Simulation summary

PbFCl-type BiOBr | MACE-MPA-0+D3(BJ) (machine-learned potential) | volume 20.6 Å³/atom [measured: volume 20.64 Å³/atom (diffraction)]
NbTa (space group Pm-3m) | MACE-MPA-0 (machine-learned potential) | bulk modulus 174 GPa
HfSi2O6 (space group C222) | HSE06 hybrid DFT | calculated minimum direct band gap 6.902 eV
rhombohedral In2Pd3PCl (space group R3m, No. 160) | r2SCAN+rVV10 | average DOS within approximately ±0.2 eV of the Fermi level 0.320 states/eV per atom
rhombohedral Co3Fe4 (space group R-3m, No. 166) | EAM (force field) | G_VRH 37.99 GPa | E_VRH 104.3 GPa | single-crystal elastic constant C11 239.3 GPa | single-crystal elastic constant C12 103.9 GPa | single-crystal elastic constant C13 70.59 GPa | single-crystal elastic constant C33 257.7 GPa
orthorhombic Al2LuLaO6 (space group Pmma, No. 51), biaxially strained by -2.4% in the (010) plane | PBE+D3(BJ) (remark: doubtful) | direction-averaged hole mass mh (harmonic mean) 1.449 m_e
Ti3VAl2C2 (space group P3m1), +2% biaxial strain in the (0001) plane, other dimensions held | r2SCAN meta-GGA | strain energy per atom 11.69 meV/atom | average in-plane stress (σxx + σyy)/2 (tensile > 0) 6.866 GPa
tetragonal Fe2CaS4 (space group I4_1/amd, No. 141), at 3 gigapascals | GGA-PBE | magnetic moment 0.00 Bohr magnetons per atom
orthorhombic ordered NbMoGe1.5Si2.5 (space group Amm2, No. 38) | MACE-MPA-0 (machine-learned potential) | G_VRH 131.2 GPa | E_VRH 318.6 GPa | Voigt-Reuss-Hill Poisson ratio ν_VRH 0.214 | longitudinal wave speed cL in a polycrystal 7.205 km s⁻¹ | transverse wave speed cT in a polycrystalline solid 4.345 km s⁻¹ | Debye temperature ΘD from the average sound velocity 584.5 K
Pb2SSe (space group R-3m), +0.5% biaxial strain in the (0001) plane | r2SCAN meta-GGA | strain energy per atom 0.319 meV/atom | average in-plane stress (σxx + σyy)/2 (tensile > 0) 0.392 GPa
half-Heusler PdYSb | r2SCAN meta-GGA | Voigt-Reuss-Hill Poisson ratio ν_VRH 0.287 | longitudinal wave speed cL in a polycrystal 4.640 km s⁻¹ | transverse wave speed cT in a polycrystalline solid 2.536 km s⁻¹ | Debye temperature ΘD from the average sound velocity 293.1 K
GaAlSb2 (space group Cm), +4.5% shear strain between [100] and [010] | RPBE | direction-averaged hole mass mh (harmonic mean) 0.082 m_e